Calculated properties

* tetragonal AgZn₂BO₄ (I4̄2m): DFT-r2SCAN hole mass (harmonic mean over directions) 1.445 m_e
* monoclinic Lu₂Si₂Se₇ (C2/m): r2SCAN+D3(BJ) mean electron effective mass 0.31 m_e
* CeCuOS (P4/nmm): BEEF-vdW volume 16.7 Å³/atom; vs measured: volume = 16.06 Å³/atom (diffraction)
* Hg2Zn3Se4Te (R3m): MACE-MPA-0 (machine-learned potential) formation energy -0.45 eV/atom
* monoclinic Rh₃P₃I₄Cl₂ (Cm): r2SCAN+rVV10 (remark: doubtful: it includes the strain energy of another functional's geometry) energy of mixing from RhPCl2 and RhPI2 in the P3m1 structure -2.633 meV/atom
* rhombohedral In₃B₄P₆As (R3m): PET-OMat-S (machine-learned potential) lowest optical phonon at the zone centre (negative if imaginary) 31.39 cm⁻¹
* trigonal ZrPt₂S₂Se₄ (P3m1): optB88-vdW (remark: doubtful: it includes the strain energy of another functional's geometry) formation energy -0.78 eV/atom
* tetragonal ScSnTe (P4/nmm), at 2 GPa: PBEsol+SOC density of states within about 0.2 eV of the Fermi level 0.502 states/eV per atom